Calculated properties

Crystal  Symmetry  Case  Theory  Remark  Result  experimental value
Na4Mg4Sb3P  Cm  -  r2SCAN  -  volume 30.4 A^3/atom  -
Al2AsSb  Pmn21  -  PBE+D4  -  volume 25.9 A^3/atom  -
titanium niobium carbide TiNbC2  R-3m, no. 166  neutral carbon monovacancy, 28-atom cell  PBEsol  -  average displacement of first-nearest-neighbor atoms away from the defect site 0.089 Å; maximum host-atom displacement Δr_max 0.102 Å  -
Nb2CN(11-20)  R-3m, no. 166  4.7 Å film  PBEsol  -  work function 4.03 eV  -
BiSbS3  P21/m, no. 11  2D form, 2 layers  PBE+D3(BJ)  doubtful  mh* (harmonic average over directions) 1.486 m0  -
calcium metavanadate(110)  C2/m, no. 12  13.8 Å film  PBE  -  surface formation energy 0.43 J/m2  -
cubic boron nitride(110)  -  7.7 Å film  LDA  -  E_vac − E_CBM 4.57 eV  BN (cubic, F-43m): electron affinity -0.3 eV
intermetallic Pt2NiCu9  P4/mmm, no. 123  -  EAM (force field)  -  bulk modulus 152 GPa  -
hafnium cobalt palladium germanide Hf3CoPd2Ge3  Amm2, no. 38  -  r2SCAN  -  volume 16.2 A^3/atom  -
ZnHg8S3Te6  P31m  -  PET-OMat-S (machine-learned potential)  -  volume 32.7 A^3/atom  -
zinc tin arsenide  P-4m2, no. 115  gold at the zinc position, 1 in 8  PBE+D3(BJ)  doubtful: it includes the strain energy of another functional's geometry  substitutional energy 1.06 eV  -
hafnium titanate(110)  I41md, no. 109  9.4 Å film  PBEsol  -  mean NN distance 1.893 Å; film thickness t from the outermost nuclear positions 9.048 Å; shortest nearest-neighbor distance 1.804 Å  -
palladium nickel silicide PdNiSi4  R-3m, no. 166  neutral antisite palladium on the nickel sublattice, 24-atom cell, from the pure elements  PBEsol  -  energy of formation 0.53 eV  -
scandium oxide  R-3c, no. 167  -  SevenNet-0 (machine-learned potential)  -  volume 11.9 A^3/atom  Sc2O3 (Ia-3): volume 11.96 Å³/atom (diffraction)
Hf2ZrSe2S4  -  2D form  HSE06@PBE  -  IP 6.35 eV  -
Ge7Si  Amm2, no. 38  -  PBE  -  computed highest occupied to lowest unoccupied eigenvalue gap 0.000 eV  -
Bi3SbSeTe5  Cm  (010) surface, 6.5 Å film  PBE  doubtful: the cell's symmetry or starting geometry may have kept it from a lower structure  mean NN distance 2.861 Å; film thickness t from the outermost nuclear positions 6.123 Å  -
Na4CaCS  P-6m2, no. 187  phosphorus at the sulfur position, 1 in 4  PBEsol  -  substitutional energy 2.52 eV  -
Ti5C2N3(100)  C2/m, no. 12  6.7 Å film  PBEsol  -  work function 3.30 eV  -
GaAlSbAs  R3m, no. 160  tellurium at the antimony position, 1 in 7  r2SCAN  -  substitutional energy 0.55 eV  -
AgI  Fm-3m  Ca substituting for Ag, 1 in 16  LDA  -  substitutional energy -2.99 eV  -
alpha-quartz germanium dioxide(0001)  -  5.7 Å film  rigid-ion Morse (force field)  -  surface formation energy 2.29 J/m2  -
Cs2InBiBrCl5  I4mm  -  PET-OMat-S (machine-learned potential)  -  maximum zone-centre vibrational frequency of the computational cell 232.7 1/cm  -
orthorhombic MnP  Pnma  (001) surface, 8.8 Å film  PBE  -  work function 4.94 eV  -